First-principles data

When MgLuKSe3 (space group Cmcm, No. 63) is calculated with an estimate of Ce³⁺'s light (r²SCAN+U ΔSCF and a learned potential's force constants), the estimated Stokes shift of the Ce³⁺ emission is 0.12 eV and the est. emission FWHM per band (Ce³⁺ doublet, 300 K) is 132 meV. When Fe4Co8Ga3Si (space group Pm-3m) is calculated with r2SCAN, the maximum atomic magnetic moment μ_max is 3.01 Bohr magnetons, the μ_0M_s is 1.36 T, the absolute DOS spin polarization at EF is 65 % and the E(lowest non-FM order) − E(FM) is 126 meV per magnetic atom. We ran optB86b-vdW on titanium tritelluride(001) (space group P21/m, No. 11) and found that its WF is 4.87 eV. We ran HSE06 on La5C2I9 (space group P-1, No. 2) and found that its calculated band-gap energy is 2.00 eV. When lanthanum chromium triantimonide(100) (space group Pbcm, No. 57) is calculated with r²SCAN+rVV10, the specific surface energy is 1.04 J/m^2. We ran r2SCAN on beta-zirconium and found that its D_calc is 6.61 g/cm3, its E_hull (compound itself excluded from the hull) is 131 meV atom⁻¹, its atomization energy per atom is 5.56 eV per atom and its D(EF) is 1.69 per eV per atom. In experiments on it, the density is 6.44 g/cm³ (β, bcc, high-temperature phase). In experiments on Zr (P63/mmc), the cohesive energy is 6.33 eV per atom (sublimation energy). We ran r²SCAN+rVV10 on Ga2Mg5La(121) (space group Immm, No. 71) and found that its specific surface energy is 0.97 J/m^2. When Cu2Pd3Ba(11-20) (space group P6/mmm, No. 191) is calculated with r²SCAN+rVV10, the specific surface energy is 1.56 J/m^2. When ZrCuKS3(001) (space group Cmcm, No. 63) is calculated with r²SCAN+rVV10, the specific surface energy is 0.68 J/m^2. When Ga2Zn2O5(11-20) (space group R3m, No. 160) is calculated with r2SCAN, the VBM depth below vacuum is 6.35 eV. We ran HSE06 (on a learned potential's structures, which DFT didn't relax again where its forces were small, with any size correction from that potential's own relaxations, and in HSE06's lattice) on NbScN2 (space group P63/mmc, No. 194) (ion: Cu, by: interstitial, directions: 1) and found that its lowest barrier to long-range interstitial Cu migration with the HSE06 hybrid functional is 1.26 eV. We ran HSE06 with spin-orbit coupling on NbLiTeO6 (space group R3, No. 146) and found that its calculated band-gap energy is 3.94 eV. We ran r2SCAN on Na4SiSe4 (space group Pnma, No. 62) and found that its total magnetic moment per atom is 0.00 Bohr magnetons per atom. When KInO2 (space group R-3m) is calculated with r2SCAN, the formation enthalpy is -1.82 eV per atom. We ran r2SCAN on Ga2Cu2Te3S (space group C2, No. 5) and found that its shear elastic modulus is 30 GPa and its Young's modulus (Y) is 78 GPa. When ZnLa3O6(221) (space group Cmc21, No. 36) is calculated with r2SCAN, the specific surface energy is 0.61 J/m^2. When scandium(III) sulfide (space group Fddd, No. 70) is calculated with r²SCAN+rVV10, the total magnetic moment per atom is 0.00 Bohr magnetons per atom. We ran r2SCAN on In4Pt4Sr3 (space group Immm, No. 71) and found that its total magnetic moment per atom is 0.00 Bohr magnetons per atom. We ran r2SCAN on CoMnP2 (space group Pmc21, No. 26) and found that its formation enthalpy is -0.53 eV per atom. We ran HSE06 on In2K2Sb3 (space group P21/c, No. 14) and found that its calculated band-gap energy is 1.40 eV. We ran HSE06 on Ba3SrMo4O16 (space group P1) and found that its formation enthalpy is -2.57 eV per atom. When ScZnRbTe3 (space group Cmcm, No. 63) is calculated with HSE06, the calculated minimum vertical gap between the valence and conduction bands is 1.73 eV. We ran r2SCAN on AsTe (space group Fm-3m) and found that its compression modulus is 68 GPa. When CuY3O (space group Cmcm, No. 63) is calculated with PBEsol, the surface energy γ of the lowest-energy face in its most stable termination is 1.09 J/m^2 and the work function ϕ of the energetically favoured termination of the easiest-to-form crystal face is 3.38 eV. We ran r2SCAN on Lu6Se2S3 (space group C2/m, No. 12) and found that its D_calc is 9.03 g/cm3, its E_hull (compound itself excluded from the hull) is 32 meV atom⁻¹, its atomization energy per atom is 5.36 eV per atom and its D(EF) is 0.38 per eV per atom. We ran r2SCAN on Ir3Y2Ge5 (space group Ibam, No. 72) and found that its average volume per atom is 17.9 Å^3/atom. When Cd16Mg7CaSe16S8 (space group Pm, No. 6) is calculated with HSEsol, the calculated Eg^SOC is 2.28 eV, the D_calc is 4.64 g/cm3 and the E_hull (compound itself excluded from the hull) is 57 meV atom⁻¹. When A-type gadolinia(01-11) is calculated with r2SCAN, the r2SCAN molecular adsorption energy of H2 is -0.09 eV. When ZrTe3 (space group P21/m) is calculated with rev-vdW-DF2, the total magnetic moment per atom is 0.00 Bohr magnetons per atom. When ZnSr (space group Pnma, No. 62) is calculated with r2SCAN (remark: the magnetic order is undecided), the absolute DOS spin polarization at EF is 3 %. When Y5Se3(001) (space group Pnma, No. 62) is calculated with r2SCAN, the WF is 3.10 eV. We ran r2SCAN on Cd6FeO8 (space group I4/mmm) (remark: the magnetic order is undecided) and found that its total magnetic moment per atom is 0.00 Bohr magnetons per atom.